Calculations on orthorhombic YAuSnSeS₂ (Cmcm, #63) with r2SCAN+rVV10 yield a volume of 24.8 A^3/atom. With DFT-r2SCAN, we obtain for orthorhombic Lu₂TiO₅ (Pnma, #62) a volume of 12.3 A^3/atom. With DFT-r2SCAN, we obtain for tetragonal NbPd₅Zn₄ (P4/mmm, #123) a volume of 14.4 A^3/atom. Calculations on triclinic C₁₀H₁₄CdN₄O₄ (P-1, #2) with r2SCAN+rVV10 yield a volume of 9.3 A^3/atom. In the lab, C10H14CdN4O4 (P-1) shows a volume of 10.08 Å³/atom (293 K, diffraction).